Computed values

[PET-OMAD-S (machine-learned potential)] RuGe [Pnma, orthorhombic], keeping the NiGe lattice: ω_max(Γ) of the simulation cell = 332.2 cm-1
[HSE06 hybrid DFT] Pd2In3 [P-3m1, trigonal], (0001) biaxial strain, ε = -0.8%: density of states within about 0.2 eV of the Fermi energy = 0.234 states/eV per atom
[DFT (PBEsol)] Lu2ZrRh [P4/mmm, tetragonal]: stiffness matrix element C13 = 65.67 GPa, stiffness matrix element C33 = 111.5 GPa, stiffness matrix element C44 = 49.40 GPa, Poisson's ratio (Voigt–Reuss–Hill average) = 0.320, isotropic aggregate VP = 3.610 km/s, vt (polycrystal) = 1.859 km/s
[r²SCAN+D3(BJ)] Sc2ZrN2 [R-3m, rhombohedral]: lattice parameter a = 3.222 Å, lattice parameter c = 23.79 Å, volumetric mass density = 4.872 g cm⁻³, mean nearest-neighbour distance = 2.217 Å
[r2SCAN meta-GGA] Ti2Mo2C3N [Cmmm, orthorhombic]: formation enthalpy = -0.7 eV/atom
[r²SCAN+D3(BJ)] TiSn3S6Te2 [P3m1, trigonal]: lowest ω_opt(Γ) (< 0 if imaginary) = 16.03 cm-1
[HSE06 hybrid DFT] Fe4Ir [I4/m, tetragonal], uniaxial strain ε = +2% along [110]: magnetic moment = 2.6 μB/atom
[DFT (PBEsol)] MgPdCuGa [F-43m]: stiffness matrix element C44 = 67.71 GPa, Poisson's ratio (Voigt–Reuss–Hill average) = 0.369
[r²SCAN+D3(BJ)] Pt4S2Se5Te [P3m1, trigonal], (0001) biaxial strain, ε = +0.5% (remark: without LO-TO splitting): highest Γ-point phonon frequency = 310 cm-1
[r2SCAN meta-GGA] LuGa2AlO6 [R-3, rhombohedral]: electron band mass = 0.35 m₀
[DFT (PBEsol)] K6Cd3O [C2/m, monoclinic] (remark: without LO-TO splitting): highest Γ-point phonon frequency = 271 cm-1
[r2SCAN meta-GGA] ZrAgGa [P-6m2, hexagonal]: density of states within about 0.2 eV of the Fermi energy = 0.595 states/eV per atom, average vF = 4.094 10⁵ m/s, orientationally averaged unscreened plasma frequency = 4.030 eV, basal-plane Drude plasma energy ħω_p = 3.255 eV, intraband plasma frequency ωp (E ∥ c) = 5.248 eV, direction-averaged ρλ = 14.51 10⁻¹⁶ Ω m²
[PBEsol+D3] Mg6TeS5 [Pm, monoclinic] (remark: doubtful: it includes the strain energy of another functional's geometry): mixing enthalpy with respect to R3m MgS and R3m MgTe = 29.28 meV atom⁻¹
[DFT (PBEsol)] La2CuAgPt4Zn4 [P2/m]: density of states within about 0.4 eV of the Fermi energy = 0.431 states/eV per atom, arithmetic mean of the Voigt and Reuss shear moduli = 60.66 GPa, E_VRH = 158.7 GPa, ω_max(Γ) of the simulation cell = 272.0 cm-1, mixing enthalpy with respect to Cccm LaAgPt2Zn2 and Cccm LaCuPt2Zn2 = 0.509 meV atom⁻¹, Poisson's ratio (Voigt–Reuss–Hill average) = 0.308
[DFT (PBEsol)] CoPt2Ni [P2/m], +2.4% biaxial strain in the (001) plane, other dimensions held: magnetic moment = 0.8 μB/atom
[SevenNet-0 (machine-learned potential)] Pt6InAl [P4/mmm]: lowest ω_opt(Γ) (< 0 if imaginary) = 51.86 cm-1
[r2SCAN meta-GGA] Mn3Si [Fm-3m, cubic] (remark: doubtful: the run may have ended in a false, metastable or unconverged electronic or spin state): formation enthalpy = -0.1 eV/atom [experiment: formation enthalpy -137 kJ/mol (298 K)]
[HSE06 hybrid DFT] MgPt2Ni [Cmmm, orthorhombic]: mean atomic volume = 14 Å³ per atom
[r2SCAN meta-GGA] AlB2-type NbB2 [P6/mmm, hexagonal]: formation enthalpy = -0.8 eV/atom [experiment: formation enthalpy -255.9 kJ/mol (298 K, fluorine bomb calorimetry)]
[MACE-MPA-0 (machine-learned potential)] Mg2Ni4AsP3 [Amm2, orthorhombic], +5.4% [100]/[001] shear strain: strain energy Es = 0.725 meV atom⁻¹, shear stress σs = 0.441 GPa
[PBEsol+D4] Na2MgSiSe4 [I-42m, tetragonal]: low-frequency dielectric constant = 12
[rMS-RPBEl] Ti2GaC [R3m, rhombohedral]: theoretical band gap = 0.0 eV
[MS0] Zr3TaN [Pm-3m, cubic]: formation enthalpy = -0.7 eV/atom
[DFT (PBEsol)] GdSH [P63/mmc, hexagonal]: stiffness matrix element C33 = 170.5 GPa, stiffness matrix element C44 = 71.72 GPa, largest single-site spin moment (m_max) = 6.736 Bohr magnetons, Poisson's ratio (Voigt–Reuss–Hill average) = 0.201, isotropic aggregate VP = 5.210 km/s, vt (polycrystal) = 3.188 km/s
[HSE06 hybrid DFT] Ti3Ru [Immm], +2% biaxial strain in the (001) plane: density of states within about 0.2 eV of the Fermi energy = 0.728 states/eV per atom, average vF = 3.160 10⁵ m/s, strain energy Es = 11.90 meV atom⁻¹, average of the two in-plane principal stresses (tension taken as positive) = 5.865 GPa
[r2SCAN meta-GGA] Mg4Pt2GaSi [P-6m2]: e-ph resistivity at 300 K (I ∥ ab) = 5.102 μΩ·cm, e-ph resistivity at 300 K (I ∥ c) = 151.4 μΩ·cm, λep = 0.172, electron mean free path at 300 K = 27.63 nm
[DFT (PBEsol)] ScBiSbInO6 [R3, rhombohedral]: stiffness matrix element C33 = 77.80 GPa, stiffness matrix element C44 = 27.40 GPa, ω_max(Γ) of the simulation cell = 645.4 cm-1, mixing enthalpy with respect to R3 ScBi2InO6 and R3 ScSb2InO6 = 8.527 meV atom⁻¹, Poisson's ratio (Voigt–Reuss–Hill average) = 0.275, isotropic aggregate VP = 3.914 km/s
[PET-OMat-S (machine-learned potential)] Co2PtNi [I4/mmm, tetragonal]: mean atomic volume = 12 Å³ per atom
[HSE06 hybrid DFT] NaGdSe2 [R-3m], -2.4% biaxial strain in the (0001) plane (remark: without LO-TO splitting): highest Γ-point phonon frequency = 195 cm-1
[PET-OMat-S (machine-learned potential)] TaNbCo3Cu [R3m], -1.5% biaxial strain in the (0001) plane: lowest ω_opt(Γ) (< 0 if imaginary) = 29.38 cm-1
[DFT (PBEsol)] LiRuF6 [P312, trigonal], (0001) biaxial strain, ε = -1.2%: magnetic moment = 0.4 μB/atom
[DFT-LDA] Na2PbHgCl6 [R3, rhombohedral], uniaxial strain ε = +1.5% along [1-100]: mean electronic dielectric constant ε∞ = 3.926, directionally averaged long-wavelength refractive index = 1.981